PET-OMAD-S+D3(BJ) (machine-learned potential) gives palmierite-type Sr3V2O8 (-3.6% isotropic strain within the (0001) plane) a volume of 12.7 A^3/atom. In experiments on unstrained Sr3V2O8 (R-3m), the volume is 14.10 Å³/atom (diffraction).

TM gives orthorhombic W2IrPt (space group Pmmm, orthorhombic) a volume of 15.0 A^3/atom.

PBEsol+D3(BJ) gives monoclinic Ga4TeSeS2 (space group Cm, monoclinic) (remark: doubtful: it includes the strain energy of another functional's geometry) a ΔH_mix relative to Ga2SeS (C2/m) and Ga2TeS (C2/m) of 8.698 meV atom⁻¹.

DFT (PBEsol) predicts that tetragonal BaPbSe2 (space group P4/mmm, tetragonal) (remark: without LO-TO splitting) has a highest Γ-point phonon frequency of 155 cm⁻¹.

DFT (PBEsol) gives rhombohedral CaCuF6 (space group R-3, rhombohedral) (remark: doubtful: the average over energy may be far from the value at the Fermi level itself, and can even change the other way) an electronic DOS in a window of about ±0.2 eV centered on the Fermi energy of 0.661 states/eV per atom.

r2SCAN meta-GGA predicts that AuGeSiP3 (space group Cm) has a volume of 19.8 A^3/atom.

MACE-MPA-0 (machine-learned potential) predicts that tetragonal Ca4Pt2FeNiN2 (space group I4/mmm, tetragonal) (-0.8% isotropic strain within the (001) plane) has a volume of 17.3 A^3/atom.

DFT-LDA predicts that B1 MgSe (+4.5% isotropic strain within the (110) plane) has a computed Eg of 1.28 eV. Experiment gives unstrained MgSe (zinc blende, F-43m) a band gap of 4.05 eV (300 K).